## ordered Zr0.5Ti0.5O2 (P-4m2, no. 115), at 8 GPa
RPBE results
computed direct gap E_g,dir: 2.497 eV
expt.: Zr0.5Ti0.5O2 (alloy, Pbcn) at ambient pressure: band gap 3.65 eV (diffuse reflectance at room temperature)

## ordered CdSe0.5Te0.5 (R3m, no. 160)
SevenNet-l3i5 (machine-learned potential) results
remark: without LO-TO splitting
top zone-centre optical mode: 164 cm-1

## ordered Hf0.25Zr0.75O2 (Amm2, no. 38), +1.5% uniaxial strain along [100], other dimensions held
DFT (PBEsol) results
nearest-neighbor distance averaged over all atoms: 2.075 Å
shortest bond length from Hf to its first coordination sphere: 2.063 Å
first-shell Hf bond distance (max.): 2.073 Å

## ThGa12 (Fm-3m, no. 225)
r2SCAN+SOC results
heat of formation: 0.03 eV/atom

## Pb2ZrRuO6 (P4/mmm, no. 123)
DFT (PBEsol) results
remark: doubtful
mean atomic volume: 13.2 Å³ per atom

## HgClI (P-4m2, no. 115)
PBE+D3(BJ) results
mean atomic volume: 34.0 Å³ per atom

## ordered Hf0.625Zr0.375Si (C2, no. 5)
SCAN results
remark: doubtful: it includes the strain energy of another functional's geometry
heat of formation: -0.86 eV/atom

## KLaSn2O6 (P4/mmm, no. 123), +2% biaxial strain in the (110) plane, other dimensions held
DFT (PBE) results
remark: doubtful
harmonic mean of the directional hole effective masses: 2.116 mₑ

## hafnium ditelluride (P-3m1, no. 164)
r2SCAN+rVV10 results
density of states within about 0.2 eV of the Fermi energy: 0.151 states/eV per atom
mean magnitude of the group velocity on the Fermi surface: 3.794 10⁵ m/s

## Sr2RuSnO6 (C2/m, no. 12)
SCAN results
remark: doubtful: it includes the strain energy of another functional's geometry
heat of formation: -2.26 eV/atom

## zinc germanium nitride (P3m1, no. 156), +0.75% biaxial strain in the (0001) plane
DFT (PBEsol) results
strain energy: 1.343 meV per atom
average in-plane normal stress (+ tensile, − compressive): 2.579 GPa

## lithium indium oxide (I4_1/amd, no. 141)
mBJ results
computed E_g: 3.72 eV
expt.: band gap 4.0 eV (tetragonal, powder, UV-vis diffuse reflectance)

## NiCoAl (F-43m, no. 216), -0.75% biaxial strain in the (001) plane
EAM (force field) results
strain energy: 0.736 meV per atom
average in-plane normal stress (+ tensile, − compressive): -1.153 GPa

## PtPdSi (Pm)
SevenNet-l3i5 (machine-learned potential) results
VRH shear modulus G: 26.87 GPa
Young's modulus E in the Hill approximation: 76.95 GPa
Poisson's ratio (Voigt–Reuss–Hill average): 0.432
polycrystalline longitudinal elastic wave velocity v_l: 4.237 km/s
polycrystalline transverse sound velocity: 1.470 km/s
θ_D from the mean sound velocity: 203.2 K

## Ni2Cu3 (C2/m, no. 12), +2% biaxial strain in the (001) plane, other dimensions held
DFT (PBEsol) results
remark: doubtful
density of states within about 0.2 eV of the Fermi energy: 0.793 states/eV per atom

## gamma-TiAl (P4/mmm)
DFT (r2SCAN) results
mean atomic volume: 16.1 Å³ per atom

## ordered Ta0.5Nb0.5S2, free-standing 2D crystal
PW91 results
work function φ: 6.14 eV

## Li2PdI6 (I4/mmm, no. 139)
DFT (PBE) results
remark: doubtful
first-shell I bond distance (max.): 2.982 Å

## Ga2AlSb3 (Imm2, no. 44), -3% uniaxial strain along [100], other dimensions held
HSE06@PBE results
remark: doubtful: the k-mesh, or the interpolation on it, may be too coarse
computed E_g: 1.08 eV

## ordered Hf0.5Zr0.5Se3, free-standing 2D crystal, +2% biaxial strain in its plane
LDA+SOC results
remark: doubtful
E_vac − E_CBM: 5.14 eV

## cobalt(II) bromide, free-standing 2D crystal, +3% biaxial strain in its plane
DFT (PBE) results
ionization potential: 5.98 eV

## Na4SrTe2F2 (P4/mmm, no. 123)
PBE+D4 results
heat of formation: -1.57 eV/atom

## MgCd2ZnTe4 (I-4), +1% biaxial strain in the (001) plane
DFT (PBEsol) results
CBM effective mass: 0.09 mₑ

## MoVS2Se2 (P3m1, no. 156), -1.5% biaxial strain in the (0001) plane
PBE+D3(BJ) results
net spin moment: 0.13 μ_B/atom

## ZrSnSe4 (P3m1, no. 156), at 1.5 GPa
PBE+D3(BJ) results
cell parameter a: 3.750 Å
length of lattice vector c: 11.88 Å
mass density: 6.031 g/cm3
nearest-neighbor distance averaged over all atoms: 2.689 Å
Zr-site bond length averaged over the 6 nearest neighbours: 2.681 Å

## Mn3HgSTe3 (P3m1)
PET-OMat-S (machine-learned potential) results
lowest zone-center optical phonon frequency (negative if imaginary): 22.45 cm-1

## Cu2InAlO4 (P-3m1, no. 164)
SevenNet-0+D3(BJ) (machine-learned potential) results
mean atomic volume: 11.8 Å³ per atom

## CsCaH3 (Pm-3m), +2% biaxial strain in the (111) plane
DFT (LDA) results
CBM effective mass: 0.43 mₑ

## ZrN (P63/mmc), -3% uniaxial strain along [1-100]
SevenNet-l3i5 (machine-learned potential) results
remark: without LO-TO splitting
top zone-centre optical mode: 745 cm-1

## CaAg2GeO4 (I-42m, no. 121), +0.8% uniaxial strain along [100]
DFT (LDA) results
mean atomic volume: 14.6 Å³ per atom

## ZrMoO5 (I4mm, no. 107)
DFT (LDA) results
remark: doubtful
harmonic mean of the directional hole effective masses: 1.474 mₑ

## Sb2GeO5 (Cmc2_1, no. 36)
MACE-MPA-0+D3(BJ) (machine-learned potential) results
VRH shear modulus G: 27.91 GPa
Young's modulus E in the Hill approximation: 72.28 GPa
Poisson's ratio (Voigt–Reuss–Hill average): 0.295
polycrystalline longitudinal elastic wave velocity v_l: 4.105 km/s
polycrystalline transverse sound velocity: 2.215 km/s
θ_D from the mean sound velocity: 302.2 K